compound, space group, case, functional, remark, result, measured
Hf2PSiTe2, P-4m2, -, LDA, -, cell volume per atom 21.0 Å³/atom, -
Fe2ClI5, Amm2, -, rev-vdW-DF2, -, heat of formation -0.47 eV/atom, -
AuCuZn2, Pmmn, -2.4% biaxial strain in the (001) plane, PBEsol, without LO-TO splitting, top zone-centre optical mode 222 cm^-1, -
SrCaZnP2, Cmc21, "-3% biaxial strain in the (001) plane, other dimensions held", HSE06, -, average nearest-neighbour interatomic distance 2.612 Å; shortest P nearest-neighbour distance 2.396 Å; longest P–neighbour distance in the first coordination sphere 3.048 Å, -
Ga2SSe2, Immm, -, PET-OMat-S (machine-learned potential), -, cell volume per atom 21.5 Å³/atom, -
C15H15N3O2, P-1, at 3 GPa, r2SCAN+D3(BJ), -, calculated lowest direct band-gap energy E_dir 1.410 eV, -
FePt3, I4/mmm, biaxially strained by +0.75% in the (001) plane, LDA, -, net magnetization 0.89 Bohr magnetons per atom, "unstrained Fe0.25Pt0.75 (alloy, Fm-3m): saturation moment per atom 0.94 μB (4.2 K, magnetization)"
BrHILu, P3m1, -, r2SCAN+D3(BJ), -, effective mass of electrons 0.89 mₑ, -
karrooite (MgTi2O5), Cmcm, -, MACE-MPA-0 (machine-learned potential), -, cell volume per atom 11.7 Å³/atom, volume 11.37 Å³/atom (diffraction)
La5SSe4, I4/mmm, -, r2SCAN, -, cell volume per atom 27.9 Å³/atom, -
LuN2Nb, P6_3/mmc, -, PBEsol, -, heat of formation -1.73 eV/atom, -
AlAs3Ga4N2, R3m, -, PET-MAD-S 1.6 (machine-learned potential), -, Voigt–Reuss–Hill shear modulus 49.36 GPa; Young's modulus (Voigt–Reuss–Hill average) 126.2 GPa; C11 152.7 GPa; C12 63.14 GPa; C13 53.75 GPa; C33 214.4 GPa, -